First-principles data

1. Ti5Se [C2/m]: DFT (r2SCAN) modulus of elasticity in shear 38 GPa, elastic modulus (E) 103 GPa
2. tausonite (SrTiO3): r²SCAN+U modulus of elasticity in shear 122 GPa, elastic modulus (E) 301 GPa; vs measured: shear modulus = 116.78 GPa (perovskite, 298 K, Hill average of single-crystal elastic constants, ultrasonic pulse), Young's modulus = 285 GPa
3. Ca3Be2Si4 [#12]: DFT (r2SCAN) modulus of elasticity in shear 59 GPa, elastic modulus (E) 138 GPa
4. TiFeNi6 [P4/mmm]: DFT (r2SCAN) modulus of elasticity in shear 104 GPa, elastic modulus (E) 268 GPa
5. open-framework Si (Si24): DFT (r2SCAN) modulus of elasticity in shear 52 GPa, elastic modulus (E) 130 GPa; vs measured: Si (Fd-3m): shear modulus = 66.2 GPa, Young's modulus = 161 GPa (polycrystal, approximate value)
6. KYMnWO6 [#4]: r²SCAN+U modulus of elasticity in shear 56 GPa, elastic modulus (E) 145 GPa
7. MnAl6Si2 [P-62m]: DFT (r2SCAN) modulus of elasticity in shear 52 GPa, elastic modulus (E) 131 GPa
8. DyCoSn [Pnma]: DFT (PBEsol) modulus of elasticity in shear 38 GPa, elastic modulus (E) 101 GPa
9. Mn3Ni5 [Cmmm]: DFT (r2SCAN) modulus of elasticity in shear 95 GPa, elastic modulus (E) 240 GPa
10. TlAsO3 [R-3]: r²SCAN+rVV10 modulus of elasticity in shear 32 GPa, elastic modulus (E) 77 GPa
11. Mn3C2 [R-3c]: DFT (r2SCAN) modulus of elasticity in shear 109 GPa, elastic modulus (E) 283 GPa
12. NiCd [#123]: DFT (r2SCAN) modulus of elasticity in shear 49 GPa, elastic modulus (E) 131 GPa
13. CuMg2InS4 [#31]: r²SCAN+rVV10 modulus of elasticity in shear 22 GPa, elastic modulus (E) 60 GPa
14. Pd5Se8 [F-43m]: r²SCAN+rVV10 modulus of elasticity in shear 13 GPa, elastic modulus (E) 36 GPa
15. CdSb4Se7 [P-3m1]: r²SCAN+rVV10 modulus of elasticity in shear 21 GPa, elastic modulus (E) 54 GPa
16. Tl2Cu2Hf3Se8 [C2/m]: r²SCAN+rVV10 modulus of elasticity in shear 25 GPa, elastic modulus (E) 61 GPa
17. zincblende GaSb: r²SCAN+rVV10 modulus of elasticity in shear 35 GPa, elastic modulus (E) 87 GPa; vs measured: shear modulus = 34.2 GPa (isotropic average of measured elastic constants), Young's modulus = 88 GPa (zincblende, isotropic polycrystal average)
18. CrNi15Si24 [#156]: DFT (r2SCAN) modulus of elasticity in shear 67 GPa, elastic modulus (E) 178 GPa
19. LiCu2SbS4 [#121]: DFT (r2SCAN) modulus of elasticity in shear 24 GPa, elastic modulus (E) 63 GPa
20. BaPt3Cu2 [#191]: DFT (r2SCAN) modulus of elasticity in shear 62 GPa, elastic modulus (E) 162 GPa
21. Fe7Si4O16 [#14]: r²SCAN+U modulus of elasticity in shear 61 GPa, elastic modulus (E) 160 GPa
22. Sr3Ge2O7 [#2]: r²SCAN+rVV10 modulus of elasticity in shear 22 GPa, elastic modulus (E) 58 GPa
23. ZrAuIn [F-43m]: r²SCAN+rVV10 modulus of elasticity in shear 57 GPa, elastic modulus (E) 149 GPa
24. TiNb7 [I4/mmm]: DFT (PBEsol) modulus of elasticity in shear 18 GPa, elastic modulus (E) 52 GPa
25. La2MgCo2 [#65]: DFT (r2SCAN) modulus of elasticity in shear 21 GPa, elastic modulus (E) 54 GPa
26. LuBiTe3 [#160]: r²SCAN+rVV10 modulus of elasticity in shear 20 GPa, elastic modulus (E) 50 GPa
27. CaGeF6 [#225]: r²SCAN+rVV10 modulus of elasticity in shear 27 GPa, elastic modulus (E) 73 GPa
28. CeRhAsN [P4/nmm]: DFT (r2SCAN) modulus of elasticity in shear 54 GPa, elastic modulus (E) 137 GPa
29. MgAsS3 [C2/m]: r²SCAN+rVV10 modulus of elasticity in shear 20 GPa, elastic modulus (E) 49 GPa
30. InAlTe3 [#9]: DFT (r2SCAN) modulus of elasticity in shear 15 GPa, elastic modulus (E) 36 GPa
31. NdAsO4 [#14]: DFT (r2SCAN) modulus of elasticity in shear 53 GPa, elastic modulus (E) 139 GPa
32. Zr6AuBi2 [#189]: DFT (r2SCAN) modulus of elasticity in shear 56 GPa, elastic modulus (E) 144 GPa